Calculated properties

Within LDA, Ga2Pd9Hf (#123) (lattice fixed to that of HfPd9Sn2) is found to have a computed bandgap energy of 0.00 eV.

CaInCuS3 (Cmcm) was studied in r2SCAN, where its average electron effective mass equals 0.61 m_0.

Ni2Co3 (#123) (+2.25% biaxial (110) strain at constant perpendicular cell length) was studied in MEAM (force field), where its energy relative to the unstrained structure equals 14.82 meV per atom and its direction-averaged in-plane stress σ_ip (positive for tension) equals 9.079 GPa.

Pt3PdSi4 (#9) was studied in r2SCAN, where its cell volume per atom equals 15.0 Å³/atom.

Within r2SCAN, Al6ScCa (#123) (-3% biaxial strain parallel to (001)) is found to have an average DOS within approximately ±0.2 eV of the Fermi level of 0.320 states/eV per atom, an energy relative to the unstrained structure of 20.83 meV per atom and a direction-averaged in-plane stress σ_ip (positive for tension) of -6.333 GPa.

Ni5Mn (#44) was studied in PET-OMat-S (machine-learned potential) (remark: not the ground state), where its cell volume per atom equals 11.1 Å³/atom.

Within MEAM (force field), Pt5Fe (#12) (remark: without LO-TO splitting) is found to have a highest Γ-point phonon frequency of 204 1/cm.

Within HSE06+D3(BJ), C16H30Si2 (P-1) (at 1.5 GPa) is found to have a computed lowest direct band-gap energy E_dir of 4.873 eV and a harmonic average of the effective mass of holes over crystal directions of 2.584 m_0.

Within r2SCAN, PbMn2Cl6 (P-31m) (+1% uniaxial strain along [0001]) (remark: doubtful) is found to have a harmonic average of the effective mass of holes over crystal directions of 1.558 m_0.

CsKLaBiS4 (P2/m) (on the lattice of CsKLaBiSe4) was studied in mBEEF (remark: doubtful), where its average electron effective mass equals 0.44 m_0.

Within r2SCAN, hexagonal Ge2Bi2Te5 (P-3m1) (-2.4% biaxial strain in the (0001) plane) is found to have a harmonic average of the effective mass of holes over crystal directions of 0.142 m_0.

Sc2In2Al3N7 (Cm) was studied in r2SCAN, where its E_f equals -1.10 eV per atom.

CdCu2GeS2Te2 (#42) (uniaxial strain ∥ [001]: +1.5%) was studied in SOGGA, where its computed bandgap energy equals 0.00 eV.

In experiments on unstrained Fe2AlB2 (orthorhombic Fe2AlB2 type, Cmmm), the saturation moment per atom is 0.5 μB (powder, SQUID magnetometry). Within PBEsol, Fe2AlB2 (Cmmm) (+1.2% uniaxial strain along [100]) is found to have a net spin moment of 0.47 μB per atom.

Within rev-vdW-DF2, Zr2VS4Se2 (P3m1) (at 6 GPa) is found to have a net spin moment of 0.06 μB per atom.

Al2Ga3Zr3 (#47) (+0.75% biaxial strain parallel to (100)) was studied in r2SCAN, where its cell volume per atom equals 18.3 Å³/atom.

C6H12S2 (P-1) was studied in evGW0@r2SCAN, where its computed bandgap energy equals 5.33 eV.

Within r2SCAN, AuAg2K3As2 (#12) (-1.2% biaxial strain parallel to (001)) is found to have a cell volume per atom of 27.1 Å³/atom.

Within TASK, Li2Ta2Se3S (P3m1) is found to have a harmonic average of the effective mass of holes over crystal directions of 0.591 m_0.

Within r2SCAN-L, Pd3Pt4Mn (#139) is found to have an E_f of -0.21 eV per atom.

ordered ZnSe0.25S0.25Te0.5 (#39) was studied in PBEsol, where its E_f equals -0.54 eV per atom.

C2H2N6O4 (#14) (at 6 gigapascals) was studied in r2SCAN+rVV10 (remark: doubtful), where its average electron effective mass equals 4.55 m_0.

When unstrained Li3PO4 (γ, Pnma) is measured, the band gap is 8.0 eV (single crystal). γ-trilithium phosphate (+3% biaxial strain parallel to (010)) was studied in HSE06, where its computed lowest direct band-gap energy E_dir equals 7.588 eV.

Within BEEF-vdW, TaYMgBaO6 (#216) (remark: without LO-TO splitting) is found to have a highest Γ-point phonon frequency of 814 1/cm.

BiCo2MgO6 (#146) was studied in PBEsol, where its cell volume per atom equals 10.0 Å³/atom.

Rb2NiPbO4 (P2/m) was studied in PBEsol, where its net spin moment equals 0.25 μB per atom.

Within PBEsol, MgCu2Cl4 (#39) (at 1.5 gigapascals) is found to have a distance from magnesium to the furthest atom in its first coordination sphere of 2.355 angstrom and a volume change of -5.711 %.

Within PBEsol, SnCoRhBaSi (#44) (lattice fixed to that of SrRhCoSnSi) is found to have an average distance from each atom to its closest neighbor of 2.536 angstrom and a mean distance between the barium site and the 22 closest atoms of 3.573 angstrom.

Within PBEsol, In2Au5Ag (#25) (lattice fixed to that of CoAu5In2) is found to have an average DOS within approximately ±0.2 eV of the Fermi level of 0.301 states/eV per atom.

Within PBEsol, Sn3Mg3Se2Te4 (#12) (uniaxial strain ∥ [001]: +1%) is found to have a computed bandgap energy of 0.00 eV.

Within r2SCAN, MnCu3O4 (#65) is found to have a computed bandgap energy of 0.00 eV.

Within LDA, Pb6SiGeO2 (P4/mmm) is found to have a computed bandgap energy of 0.00 eV.